Benchmark for C4H20MnN2O10S2 (P-1)

Volume. Calculations give 8.36 Å³/atom with r2SCAN+U+rVV10. Experiment gives 8.71 Å³/atom (296 K, diffraction).